germania [C2/c]
functional: DFT (r2SCAN)
mean high-frequency relative permittivity: 3.018
direction-averaged n(0): 1.737
experimental value: GeO2 (P42/mnm): electronic permittivity = 4.1 (in the basal plane); GeO2 (quartz, P3121): refractive index = 1.735

MgLa4Ga [P4/mmm]
functional: WC
calculated electronic band gap: 0.0 eV